Simulation summary

RPBE predicts that MnFePd3Ni3 [No. 38] (+1.5% (001) biaxial strain) has a density of states within about 0.2 eV of the Fermi energy of 0.733 states/eV per atom, a spin polarisation near the Fermi level of -53.67 %, a largest single-site spin moment (m_max) of 3.772 Bohr magnetons, an energy relative to the unstrained structure of 3.252 meV/atom and an avg. in-plane stress (+ = tension) of 2.577 GPa.
PBE+D3(BJ) gives NaCl-type CdS (orthorhombic Pmmn starting cell) an atomic volume of 20 A^3/atom. Experiment gives CdS (F-43m) a volume of 24.81 Å³/atom (diffraction).
HSE06@PBE gives antifluorite Rb2Se (under an applied pressure of 2 GPa) a calculated direct band gap of 3.296 eV.
PBE+U gives Eu6Al22Sn [No. 225] an atomic volume of 22 A^3/atom.
DFT-PBEsol gives Pb3LaTa3O12 [No. 160] (under uniaxial strain of +2% in the [0001] direction) an average transverse strain of -0.494 %.
PBE0 gives CdI2-type HfSe2 (-3% (0001) biaxial strain) (remark: doubtful: the step to a band edge, which was taken from another method's bands, may not hold here) a calculated energy gap of 1.1 eV. As measured, unstrained HfSe2 (P-3m1) has a band gap of 1.1 eV.
PBEsol+D3(BJ) gives a two-dimensional (2D) nanosheet of MgGeSe3 a density of states within about 0.2 eV of the Fermi energy of 0.409 states/eV per atom.
DFT-r2SCAN gives Cd3SeTe2 [C222] (-3% biaxial strain in the (100) plane) a cell length a of 4.686 Å, a unit cell dimension b of 7.384 Å, a cell length c of 9.958 Å, a crystallographic density Dx of 6.471 g/cm³, a nearest-neighbor distance averaged over all atoms of 2.752 Å and a minimum first-shell coordination distance d_min of Se of 2.693 Å.
DFT-r2SCAN predicts that Sc2PCl [No. 69] (under an applied pressure of 9 GPa) has a density of states within about 0.2 eV of the Fermi energy of 0.564 states/eV per atom.
r2SCAN+D3(BJ) gives Sn4SSe7 [No. 6] a calculated energy gap of 1.0 eV.
PBE+U predicts that Fe2VAs3O12 [No. 35] has a cell length a of 6.380 Å, a unit cell dimension b of 6.466 Å and a cell length c of 8.915 Å.
DFT (LDA) gives MgAg2GeTe4 [No. 82] (-2.4% (001) biaxial strain) a calculated direct band gap of 0.152 eV.